First-principles data

Compound	Symmetry	Functional	Volume per atom [Å³ per atom]	experiment
triclinic ordered Ag2ZnSn0.125Si0.875O4	P1	DFT (r2SCAN)	13.2	-
orthorhombic Sm3Ga4	Immm	DFT (r2SCAN)	23.8	-
CeMnGe	P4/nmm	DFT (r2SCAN)	21.9	-
ZrBe2	P6/mmm	DFT (r2SCAN)	13.7	-
rhombohedral ScWN3	R3c	DFT (r2SCAN)	11.6	-
orthorhombic MgZrMo3O12	Pna21	HSEsol	17.8	volume 17.60 Å³/atom (298 K, diffraction)
rhombohedral Co3FeS8	R-3	DFT (r2SCAN)	13.8	-
hexagonal ordered TbTe0.25S0.75	P63/mmc	DFT (r2SCAN)	23.1	-